Sc3Cu2Ga(0001) slab in P-3m1, trigonal by r²SCAN -> surface energy 1.43 J/m^2
Gd2O3 in Ia-3, cubic by r²SCAN (remark: the magnetic order is undecided) -> largest site-resolved magnetic moment 6.86 Bohr magnetons, saturation magnetization 0.00 T, energy gain of the FM state over the most stable alternative spin configuration -5 meV per magnetic atom
Fe3(PO4)2·8H2O in C2/m, monoclinic by r2SCAN+U+rVV10 -> atomic volume 8.1 A^3/atom [expt.: volume = 8.38 Å³/atom (diffraction)]
Co3Sn2S2 in R-3m, (0001) surface by r²SCAN -> surface energy 0.64 J/m^2